Computed values

O4 Ta1 Y1 [I-4m2, No. 119], biaxial ε_∥ = +0.8%, (001) plane / rev-vdW-DF2 / theoretical smallest direct gap: 3.068 eV [expt.: unstrained O4 Ta1 Y1 (C2/c): band gap = 5.0 eV (transmittance)]